Calculations on orthorhombic GdAlO₃ with DFT-LDA yield a polycrystalline shear modulus G of 121 GPa, a tensile modulus (isotropic) of 305 GPa, a polycrystalline Poisson's ratio ν of 0.259, a C11 of 305 GPa, a C12 of 130 GPa and a C13 of 138 GPa. Experiment gives it a shear modulus of 120 GPa (perovskite, isotropic aggregate). Calculations on RhSb₃ (#204) with GGA-PBE yield a polycrystalline shear modulus G of 51.9 GPa, a tensile modulus (isotropic) of 130 GPa, a polycrystalline Poisson's ratio ν of 0.254, a C11 of 172 GPa, a C12 of 46.3 GPa and a C13 of 46.3 GPa. Calculations on CsCl-type TlBr (#221) with vdW-DF3-opt2 yield a polycrystalline shear modulus G of 11.2 GPa, a tensile modulus (isotropic) of 29.4 GPa, a polycrystalline Poisson's ratio ν of 0.310, a C11 of 42.6 GPa, a C12 of 17.3 GPa and a C13 of 17.3 GPa. Experimentally, it has a shear modulus of 8.7 GPa, a Young's modulus of 24 GPa, a Poisson's ratio of 0.324 (CsCl type, single crystal, 293 K, Hill average of single-crystal constants, ultrasonic pulse), a C11 of 37.3 GPa (CsCl type) and a C12 of 14.58 GPa (cubic, single crystal, 298 K). With B3LYP, we obtain for orthorhombic perovskite NaMnF₃ a polycrystalline shear modulus G of 27.9 GPa, a tensile modulus (isotropic) of 73.0 GPa, a polycrystalline Poisson's ratio ν of 0.307, a C11 of 116 GPa, a C12 of 41.3 GPa and a C13 of 49.8 GPa. Calculations on bcc W with MS2 yield a polycrystalline shear modulus G of 162 GPa, a tensile modulus (isotropic) of 419 GPa, a polycrystalline Poisson's ratio ν of 0.290, a C11 of 566 GPa, a C12 of 216 GPa and a C13 of 216 GPa. In the lab, W (Im-3m) shows a shear modulus of 160.6 GPa (bcc), a Young's modulus of 411 GPa (isotropic), a Poisson's ratio of 0.28 (bulk), a C11 of 502 GPa (single crystal, 298 K) and a C12 of 204.5 GPa (single crystal, 300 K, adiabatic). With rev-vdW-DF2, we obtain for Ca₂N (#166) a polycrystalline shear modulus G of 16.4 GPa, a tensile modulus (isotropic) of 42.7 GPa, a polycrystalline Poisson's ratio ν of 0.306, a C11 of 105 GPa, a C12 of 28.8 GPa and a C13 of 6.6 GPa. With AM05, we obtain for K₂Mg(CO₃)₂ (#166) a polycrystalline shear modulus G of 26.6 GPa, a tensile modulus (isotropic) of 67.5 GPa, a polycrystalline Poisson's ratio ν of 0.269, a C11 of 150 GPa, a C12 of 46.9 GPa and a C13 of 19.1 GPa. With B3LYP, we obtain for B2 CoAl a polycrystalline shear modulus G of 117 GPa, a tensile modulus (isotropic) of 269 GPa, a polycrystalline Poisson's ratio ν of 0.152, a C11 of 266 GPa, a C12 of 60.8 GPa and a C13 of 60.8 GPa. As measured, it has a Young's modulus of 294 GPa (B2). With optB86b-vdW, we obtain for cubic perovskite KNiF₃ a polycrystalline shear modulus G of 43.3 GPa, a tensile modulus (isotropic) of 111 GPa, a polycrystalline Poisson's ratio ν of 0.280, a C11 of 161 GPa, a C12 of 45.8 GPa and a C13 of 45.8 GPa. Experimentally, KNiF3 (Pm-3m) has a shear modulus of 45.6 GPa (VRH average of elastic constants of Rousseau et al.) and a Poisson's ratio of 0.273 (cubic perovskite, 298 K, Hill average of measured single-crystal elastic constants, ultrasonic pulse). With BLYP, we obtain for tetragonal WSi₂ a polycrystalline shear modulus G of 161 GPa, a tensile modulus (isotropic) of 375 GPa, a polycrystalline Poisson's ratio ν of 0.160, a C11 of 369 GPa, a C12 of 86.4 GPa and a C13 of 75.8 GPa. Experimentally, it has a shear modulus of 204 GPa, a Young's modulus of 468 GPa, a Poisson's ratio of 0.15 (single crystal, ultrasonic pulse echo at room temperature), a C11 of 442.8 GPa, a C12 of 121.7 GPa and a C13 of 81 GPa. Calculations on rutile MgF₂ (#136) with GGA-PBEsol yield a polycrystalline shear modulus G of 50.6 GPa, a tensile modulus (isotropic) of 129 GPa, a polycrystalline Poisson's ratio ν of 0.280, a C11 of 133 GPa, a C12 of 87.8 GPa and a C13 of 62.1 GPa. Measurements on it find a shear modulus of 53.9 GPa, a Young's modulus of 138.5 GPa (tetragonal), a Poisson's ratio of 0.271 (tetragonal), a C11 of 140.8 GPa (single crystal, 300 K), a C12 of 88 GPa (single crystal) and a C13 of 63.5 GPa (298 K, ultrasonic pulse superposition). Calculations on rock-salt TiC (#225) with r²SCAN+rVV10 yield a polycrystalline shear modulus G of 196 GPa, a tensile modulus (isotropic) of 472 GPa, a polycrystalline Poisson's ratio ν of 0.206, a C11 of 543 GPa, a C12 of 130 GPa and a C13 of 130 GPa. Experimentally, TiC (Fm-3m) has a shear modulus of 178 GPa (ceramic, 96% dense, pulse-echo ultrasonic), a Young's modulus of 448 GPa (cubic), a Poisson's ratio of 0.191 (NaCl type, 293 K), a C11 of 500 GPa and a C12 of 113 GPa. Calculations on hexagonal NiS with r²SCAN yield a polycrystalline shear modulus G of 51.2 GPa, a tensile modulus (isotropic) of 133 GPa, a polycrystalline Poisson's ratio ν of 0.303, a C11 of 194 GPa, a C12 of 79.9 GPa and a C13 of 72.6 GPa. Calculations on BN (F-43m) with optB88-vdW yield a polycrystalline shear modulus G of 382 GPa, a tensile modulus (isotropic) of 854 GPa, a polycrystalline Poisson's ratio ν of 0.117, a C11 of 782 GPa, a C12 of 166 GPa and a C13 of 166 GPa. Experiment gives it a shear modulus of 405 GPa (cubic, polycrystal, 298 K, binderless sintered, grain size 2-12 um), a Young's modulus of 850 GPa (cubic, polycrystal, bulk, 100 nm indent depth, nanoindentation), a Poisson's ratio of 0.12 (cubic, polycrystal, 298 K), a C11 of 820 GPa (cubic (c-BN)) and a C12 of 190 GPa (cubic, 298 K). With r²SCANh, we obtain for body-centered orthorhombic BeH₂ a polycrystalline shear modulus G of 26.5 GPa, a tensile modulus (isotropic) of 60.0 GPa, a polycrystalline Poisson's ratio ν of 0.132, a C11 of 50.3 GPa, a C12 of 2.0 GPa and a C13 of 2.9 GPa. With HSE06+D3, we obtain for antifluorite Be₂B (#225) a polycrystalline shear modulus G of 114 GPa, a tensile modulus (isotropic) of 277 GPa, a polycrystalline Poisson's ratio ν of 0.211, a C11 of 270 GPa, a C12 of 104 GPa and a C13 of 104 GPa. Experiment gives it a shear modulus of 130 GPa (ceramic, contains BeO and BeB2 impurities, some porosity). Calculations on Ti3GeC2 (P63/mmc) with r²SCAN+D4 yield a polycrystalline shear modulus G of 140 GPa, a tensile modulus (isotropic) of 338 GPa, a polycrystalline Poisson's ratio ν of 0.205, a C11 of 383 GPa, a C12 of 98.5 GPa and a C13 of 100 GPa. In the lab, it shows a shear modulus of 142 GPa, a Young's modulus of 347 GPa (polycrystal, 298 K, resonant ultrasound spectroscopy) and a Poisson's ratio of 0.19 (300 K, ultrasonic pulse echo). With r²SCAN0, we obtain for chalcopyrite ZnGeP₂ a polycrystalline shear modulus G of 57.7 GPa, a tensile modulus (isotropic) of 142 GPa, a polycrystalline Poisson's ratio ν of 0.235, a C11 of 143 GPa, a C12 of 60.4 GPa and a C13 of 64.0 GPa. With vdW-DF3-opt2, we obtain for Lu2O3 (Ia-3) a polycrystalline shear modulus G of 70.7 GPa, a tensile modulus (isotropic) of 185 GPa, a polycrystalline Poisson's ratio ν of 0.304, a C11 of 237 GPa, a C12 of 118 GPa and a C13 of 118 GPa. In experiments on it, the shear modulus is 69.31 GPa (Mn2O3 type, polycrystal, 293 K, 96% dense, resonance), the Young's modulus is 204 GPa and the Poisson's ratio is 0.287 (Mn2O3 type, polycrystal, 293 K, 96% dense, resonance). Calculations on alpha-CsCl (#221) with r²SCAN yield a polycrystalline shear modulus G of 10.8 GPa, a tensile modulus (isotropic) of 27.0 GPa, a polycrystalline Poisson's ratio ν of 0.255, a C11 of 37.1 GPa, a C12 of 9.0 GPa and a C13 of 9.0 GPa. As measured, it has a shear modulus of 10 GPa, a Young's modulus of 25 GPa (cubic, 293 K, polycrystal average from single-crystal data), a Poisson's ratio of 0.266 (298 K, adiabatic, Hill average of single-crystal elastic constants, ultrasonic), a C11 of 36.4 GPa (cesium chloride) and a C12 of 9 GPa. With SCAN, we obtain for monoclinic Cu₂GeS₃ (#9) a polycrystalline shear modulus G of 37.6 GPa, a tensile modulus (isotropic) of 98.1 GPa, a polycrystalline Poisson's ratio ν of 0.304, a C11 of 148 GPa, a C12 of 57.3 GPa and a C13 of 49.0 GPa. With rVV10, we obtain for fluorite-type AuGa₂ a polycrystalline shear modulus G of 13.4 GPa, a tensile modulus (isotropic) of 37.4 GPa, a polycrystalline Poisson's ratio ν of 0.394, a C11 of 70.9 GPa, a C12 of 53.1 GPa and a C13 of 53.1 GPa. Calculations on BaMnF₄ (#36) with vdW-DF3-opt2 yield a polycrystalline shear modulus G of 21.2 GPa, a tensile modulus (isotropic) of 56.5 GPa, a polycrystalline Poisson's ratio ν of 0.330, a C11 of 136 GPa, a C12 of 42.1 GPa and a C13 of 59.2 GPa. Calculations on wurtzite CdS with revPBE yield a polycrystalline shear modulus G of 17.3 GPa, a tensile modulus (isotropic) of 46.3 GPa, a polycrystalline Poisson's ratio ν of 0.341, a C11 of 73.1 GPa, a C12 of 39.7 GPa and a C13 of 32.6 GPa. Experimentally, CdS (P63mc) has a shear modulus of 15 GPa (hexagonal, polycrystal, 293 K), a Young's modulus of 42 GPa (hexagonal, 293 K, polycrystal average from single-crystal data), a Poisson's ratio of 0.38, a C11 of 84.31 GPa (wurtzite, single crystal, 300 K, adiabatic), a C12 of 50.4 GPa (greenockite, single crystal, 298 K, constant electric field) and a C13 of 47.9 GPa (hexagonal, single crystal, 293 K, ultrasonic).